compound  symmetry  system  lab value  method  remark  result
InB2N3  P3m1  -2.4% uniaxial strain along [0001]  -  DFT (PBEsol)  -  lattice parameter a 2.865 angstrom; c-axis lattice parameter 14.44 angstrom; theoretical density 5.776 g/cm3; mean nearest-neighbor separation 1.606 angstrom; minimum distance from B to its nearest neighbors 1.446 angstrom; first-shell B bond distance (max.) 1.727 angstrom
ZnSiBi2  I-42d, no. 122  -  -  DFT (PBEsol)  -  theoretical density 7.039 g/cm3; mean nearest-neighbor separation 2.694 angstrom; lattice parameter a 6.255 angstrom; c-axis lattice parameter 12.33 angstrom; avg. NN distance at the Bi site (4 neighbors) 2.696 angstrom
MoTa  R-3m, no. 166  -  -  MACE-MPA-0 (machine-learned potential)  -  cell volume per atom 17.1 Å^3/atom
PtCoW2P2  Pmn2_1, no. 31  -  -  DFT (PBE)  -  first-shell Co bond distance (max.) 2.192 angstrom
Sb2Se2Te  R-3m, no. 166  (0001) biaxial strain, ε = +3%  -  DFT-LDA  -  E(ε) − E(0) 11.96 meV atom⁻¹; mean in-plane normal stress in the tension-positive convention 2.345 GPa
PZT 50/50  P4mm, no. 99  -  -  DFT (PBE)  -  direction-averaged hole mass m_h (harmonic mean) 0.541 m0
chalcopyrite lithium indium telluride  -  (001) biaxial strain, ε = +1.5%  -  DFT (PBE)  -  E(ε) − E(0) 1.020 meV atom⁻¹; mean in-plane normal stress in the tension-positive convention 0.372 GPa
ZnCdNCl  P3m1, no. 156  -  -  PBE+D3(BJ)  -  cell volume per atom 19.9 Å^3/atom
gadolinium nitride  Fm-3m, no. 225  at 12 GPa  GdN (Fm-3m) at ambient pressure: volume = 15.62 Å³/atom (diffraction)  DFT (PBEsol)  -  cell volume per atom 14.0 Å^3/atom
ZnSiN2  R3m  -  -  DFT (PBEsol)  doubtful  static dielectric constant ε_0 10.8
Ti2Nb3CN4  Immm  +2.4% biaxial strain in the (010) plane  -  optB88-vdW  -  theoretical E_gap 0.00 eV
CoY2SrO5  Immm, no. 71  spin-paired calculation  -  DFT (PBEsol)  -  lattice parameter a 3.699 angstrom; lattice constant b 5.579 angstrom; c-axis lattice parameter 10.99 angstrom; theoretical density 5.921 g/cm3; mean nearest-neighbor separation 2.131 angstrom
GeTe  -  sheet  -  GLLB-SC  -  theoretical E_gap 1.40 eV
hafnium disulfide  Pa-3, no. 205  -  -  PET-MAD-S 1.6 (machine-learned potential)  -  cell volume per atom 20.6 Å^3/atom
ordered Sn0.25Si0.75  R3m, no. 160  -  -  HSE06@PBE  -  theoretical E_gap 0.68 eV
CuMgAsCl  I-4m2, no. 119  -  -  DFT (PBEsol)  -  electronic DOS in a window of about ±0.2 eV centered on the Fermi energy 0.444 states/eV per atom
RbK5Br6  C2/m  -  -  PBE+D3(BJ)  -  conduction-band effective mass 0.37 m0
manganese telluride  Fm-3m, no. 225  -  MnTe (hexagonal NiAs type, P63/mmc): ordered moment = 4.8 μB (for Mn, neutron diffraction); MnTe (hexagonal, P63/mmc): longitudinal speed of sound = 3.32 km/s (306 K, in 40 kOe magnetic field), transverse speed of sound = 1.73 km/s (321 K, in 40 kOe magnetic field)  DFT (PBEsol)  -  elastic constant C12 13.22 GPa; elastic constant C44 20.92 GPa; largest on-site spin moment 3.938 μ_B; Hill-averaged Poisson ratio 0.248; polycrystalline longitudinal sound velocity 3.743 km/s; S-wave velocity of the polycrystalline material 2.168 km/s
BeSnSe2  R-3m, no. 166  -  -  DFT (PBEsol)  -  electronic DOS in a window of about ±0.2 eV centered on the Fermi energy 0.188 states/eV per atom; average v_F 5.440 10⁵ m/s
Bi2Sb2Se3Te3  R3m, no. 160  +1% uniaxial strain parallel to [11-20]  -  PET-OMAD-S+D3(BJ) (machine-learned potential)  -  cell volume per atom 28.2 Å^3/atom
V4LiNaO8  F-43m, no. 216  -  -  DFT (PBE)  -  electronic DOS in a window of about ±0.4 eV centered on the Fermi energy 0.598 states/eV per atom; spin polarization around the Fermi energy 81.53 %; largest on-site spin moment 1.370 μ_B
Pt6Co5Fe  Cmmm, no. 65  (001) biaxial strain, ε = +1.5%  -  DFT (PBE)  -  lattice parameter a 5.480 angstrom; lattice constant b 22.75 angstrom; c-axis lattice parameter 2.670 angstrom; theoretical density 15.18 g/cm3; mean nearest-neighbor separation 2.670 angstrom; minimum distance from Pt to its nearest neighbors 2.670 angstrom
VPt4Si3  Pm, no. 6  -  -  WC  doubtful: it relaxed to a cell whose proportions differ from the given one's by over 8%  formation energy per atom -0.52 eV per atom
Bi2TiZr2Mg  Immm, no. 71  -  -  DFT (PBE)  -  first-shell Ti bond distance (max.) 3.141 angstrom
Ga2In2Se3Te  -  nanosheet, under an in-plane biaxial strain of +3%  -  HSE06@PBE  -  theoretical smallest valence-to-conduction band gap at the same k-point 1.782 eV
Ti3Ir3GeSi2  P-6  -  -  r2SCAN meta-GGA  doubtful: it includes the strain energy of another functional's geometry  formation energy per atom -0.97 eV per atom
Ti3MgSr4O10  I-4m2, no. 119  -  -  DFT (PBE)  -  theoretical E_gap 0.00 eV
ordered NbAs0.5P0.5  Cm, no. 8  -1% uniaxial strain parallel to [001]  -  PET-OMat-S (machine-learned potential)  -  cell volume per atom 17.0 Å^3/atom
ZrSiCSn  Pmn2_1, no. 31  lattice fixed to that of GeSiCSn  -  DFT-LDA  -  electronic DOS in a window of about ±0.2 eV centered on the Fermi energy 0.454 states/eV per atom
Ba2CaOsO6  Fm-3m  +2.25% biaxial strain in the (111) plane  unstrained Ba2CaOsO6 (Fm-3m): volume = 14.60 Å³/atom (diffraction)  revPBE  -  cell volume per atom 15.8 Å^3/atom
Zn4ScLiGe4  P4mm, no. 99  -  -  DFT (PBE)  -  theoretical E_gap 0.00 eV
NbHfSi2  Immm, no. 71  -  -  DFT (PBEsol)  -  cell volume per atom 16.2 Å^3/atom